DFT results

[r²SCAN] chalcopyrite CuBS2, (100)-plane biaxial strain: +0.8%: calculated E_g = 2.02 eV [experimental value: CuBS2 (I-42d): optical gap = 3.61 eV (at an unstated temperature, by diffuse reflectance, on a powder)]